First-principles data

Q: What does SG4 give for InGa₂N₂Sb (space group Cm, #8)?
A: The cell volume per atom is 18.8 Å3/atom.

Task: estimate the HSE06 result for K₂HgSiSSe₃ (space group Cm, #8).
Answer: cell volume per atom 28.8 Å3/atom

Q: What does HSE06 give for Zn₂PbGeP₄ (space group I4̄, #82)?
A: The cell volume per atom is 21.9 Å3/atom.

Q: What does PBEsol give for Ag₃Y₆Al₂In (space group Immm, #71)?
A: The cell volume per atom is 23.7 Å3/atom.

Task: estimate the HSE06+D3(BJ) result for MoSSe (space group Cm, #8) (+2.25% biaxial strain in the (100) plane).
Answer: cell volume per atom 18.3 Å3/atom

Q: What does r2SCAN give for Pt₂CoAl₃ (space group P4/mmm, #123)?
A: The cell volume per atom is 13.3 Å3/atom.

Task: estimate the PBEsol result for Mg₃Au₂Cu (space group Cmmm, #65).
Answer: cell volume per atom 16.6 Å3/atom

Task: estimate the PET-OMat-S (machine-learned potential) result for Sm₃CoSn (space group Pm3̄m, #221).
Answer: cell volume per atom 28.1 Å3/atom

Task: estimate the PBEsol result for Y2MoAl3 (space group R-3m).
Answer: cell volume per atom 19.6 Å3/atom

Task: estimate the revTPSS result for AuIn2 (space group Fm-3m) (+0.75% uniaxial strain along [110]).
Answer: cell volume per atom 23.3 Å3/atom
Measurements on unstrained AuIn2 (Fm-3m) find a volume of 22.91 Å³/atom (diffraction).

Q: What does rVV10 give for HfPt₃S₃Se₅ (space group Pm, #6)?
A: The cell volume per atom is 22.3 Å3/atom.

Q: What does LDA give for A15 Nb₃Os?
A: The cell volume per atom is 16.4 Å3/atom.
As measured, Nb3Os (Pm-3n) has a volume of 16.93 Å³/atom (diffraction).

Q: What does Stillinger-Weber (force field) give for Cd₂HgZn₃S₆ (space group P3m1, #156)?
A: The cell volume per atom is 22.2 Å3/atom.

Q: What does r2SCAN give for SiC₂N₄ (space group Pn3̄m, #224) (at 2 GPa)?
A: The cell volume per atom is 20.6 Å3/atom.

Q: What does PBEsol give for MnO (space group R3m, #160)?
A: The cell volume per atom is 12.1 Å3/atom.
When MnO (Fm-3m) is measured, the volume is 10.97 Å³/atom (diffraction).

Task: estimate the PET-OMat-S (machine-learned potential) result for CdAlSbSe (space group R3m) (-2.4% biaxial strain in the (0001) plane).
Answer: cell volume per atom 28.9 Å3/atom

Q: What does r2SCAN give for CaLaPt₄ (space group Immm, #71)?
A: The cell volume per atom is 22.3 Å3/atom.

Q: What does PBEsol give for Rb₂PdF₃Cl (space group Amm2, #38)?
A: The cell volume per atom is 22.2 Å3/atom.

Q: What does r2SCAN+D3(BJ)-ATM give for RbZnInBr6 (space group P312)?
A: The cell volume per atom is 34.2 Å3/atom.

Task: estimate the PBEsol result for La₂VAsO₈ (space group I4̄m2, #119).
Answer: cell volume per atom 14.9 Å3/atom

Task: estimate the PBEsol result for MnFe₂Co₃ (space group P4/mmm, #123) (+1.2% biaxial strain in the (110) plane).
Answer: cell volume per atom 11.3 Å3/atom

Task: estimate the r2SCAN result for LiAg₂NbSe₂S₂ (space group P2, #3).
Answer: cell volume per atom 28.6 Å3/atom

Q: What does HISS give for SnSi₂Ge (space group Cm, #8)?
A: The cell volume per atom is 23.7 Å3/atom.

Task: estimate the r2SCAN+D3(BJ) result for LaFAt2 (space group R3m).
Answer: cell volume per atom 33.0 Å3/atom